Simulation summary

rigid-ion Morse (force field) gives Fe$_{4}$MgNiO$_{8}$ [F$\bar{4}$3m] a cell volume per atom of 10 Å3/atom.
When As2O7Zn2 (C2/c) is measured, the volume is 12.13 Å³/atom (240 K, diffraction). DFT (PBE) predicts that As$_{2}$O$_{7}$Zn$_{2}$ [C2/m] has a cell volume per atom of 13 Å3/atom.
DFT (PBE) gives BeCo2O3 [Imm2] (-1% biaxial strain in the (001) plane) a cell volume per atom of 10 Å3/atom.
SevenNet-0 (machine-learned potential) gives CaCu2Ge2 [I4/mmm] a cell volume per atom of 18 Å3/atom.
When Li2N2Th (P-3) at ambient pressure is measured, the volume is 13.11 Å³/atom (diffraction). MACE-MPA-0 (machine-learned potential) gives Li$_{2}$N$_{2}$Th [P$\bar{3}$] (at 3 GPa) a cell volume per atom of 13 Å3/atom.
When unstrained AsB (F-43m) is measured, the volume is 13.63 Å³/atom (diffraction). SevenNet-l3i5 (machine-learned potential) gives zinc-blende AsB ((001) plane strained biaxially by -0.5%) a cell volume per atom of 14 Å3/atom.
DFT (PBEsol) predicts that ordered Nb$_{0.75}$Ta$_{0.25}$O$_{2}$ [C222] (at 8 GPa) has a cell volume per atom of 11 Å3/atom.
DFT (PBE) predicts that NaCuH2O2 [C2] has a cell volume per atom of 12 Å3/atom.
In experiments on unstrained FeOCl (Pmmn), the volume is 16.47 Å³/atom (diffraction). rev-vdW-DF2 predicts that FeOCl [P2/c] (-1% uniaxial strain along [100]) has a cell volume per atom of 16 Å3/atom.
DFT (PBEsol) gives GdRu2Si2 [I4/mmm] a cell volume per atom of 16 Å3/atom.
DFT (PBEsol) gives HfW3Ge2Si6 [Cm] a cell volume per atom of 14 Å3/atom.
MACE-MPA-0 (machine-learned potential) predicts that ordered AlP$_{0.5}$As$_{0.5}$ [F$\bar{4}$3m] has a cell volume per atom of 22 Å3/atom.
DFT (PBEsol) predicts that BaO$_{6}$PbTi$_{2}$ [P4/mmm] has a cell volume per atom of 12 Å3/atom.
PET-MAD-S 1.6 (machine-learned potential) predicts that Cd$_{2}$Se$_{2}$SnTe [Imm2] has a cell volume per atom of 26 Å3/atom.
DFT (PBE) gives SSe$_{2}$TeZn$_{4}$ [Pm] a cell volume per atom of 24 Å3/atom.
PBE+U predicts that Mg2CoVO6 [P21/m] has a cell volume per atom of 9 Å3/atom.
In the lab, PW (Pnma) at ambient pressure shows a volume of 14.39 Å³/atom (diffraction). DFT (PBE) gives orthorhombic PW (at 12 GPa) a cell volume per atom of 14 Å3/atom.
In experiments on unstrained RuTe2 (Pnnm), the volume is 22.66 Å³/atom (diffraction). PBE+rVV10L gives marcasite-type RuTe$_{2}$ [Pnnm] (uniaxial strain ε = +2.4% along [100]) a cell volume per atom of 23 Å3/atom.
r2SCAN meta-GGA gives ordered CdSe$_{0.25}$Te$_{0.75}$ [P3m1] ((0001) plane strained biaxially by +1%) a cell volume per atom of 34 Å3/atom.
GFN1-xTB (tight binding) predicts that ordered MoS$_{0.5}$Se$_{1.5}$ [P$\bar{3}$m1] (remark: doubtful: it relaxed to a cell whose proportions differ from the given one's by over 8%) has a cell volume per atom of 20 Å3/atom.
DFT (PBEsol) gives O$_{6}$Si$_{2}$Sn [C222] (uniaxial strain ε = +1.2% along [010]) a cell volume per atom of 16 Å3/atom.
DFT-LDA gives Cs2CrCl4 [I4/mmm] a cell volume per atom of 28 Å3/atom.
DFT (PBE) predicts that Ni$_{3}$Sb$_{2}$Sn$_{2}$ [C2/m] (uniaxial strain ε = +0.5% along [001]) has a cell volume per atom of 19 Å3/atom.
r2SCAN meta-GGA gives ordered In$_{0.5}$Al$_{0.5}$N [P3m1] (uniaxial strain ε = +1.5% along [0001]) a cell volume per atom of 13 Å3/atom.
DFT (PBEsol) gives AuBi3 [Fm-3m] a cell volume per atom of 27 Å3/atom.
PET-OMat-S (machine-learned potential) predicts that AlFe$_{3}$Ge [Pm$\bar{3}$m] has a cell volume per atom of 16 Å3/atom.
DFT (PBEsol) gives C$_{3}$TaWZr [P$\bar{3}$m1] (P$\bar{3}$m1-type order, 0% pairs of dissimilar atoms) a cell volume per atom of 11 Å3/atom.
PET-OMat-S (machine-learned potential) gives Ga3AlO6 [R3] a cell volume per atom of 10 Å3/atom.
DFT (PBEsol) predicts that Co$_{2}$Fe$_{5}$Pd$_{2}$Pt [Amm2] has a cell volume per atom of 13 Å3/atom.
MACE-MPA-0 (machine-learned potential) gives AlHf$_{2}$KO$_{6}$ [P4/mmm] a cell volume per atom of 14 Å3/atom.
DFT (PBEsol) predicts that Sr2RuNbO6 [P4/mmm] has a cell volume per atom of 12 Å3/atom.
AM05 gives N$_{2}$NbTi [C2/m] (uniaxial strain ε = -1.5% along [010]) a cell volume per atom of 10 Å3/atom.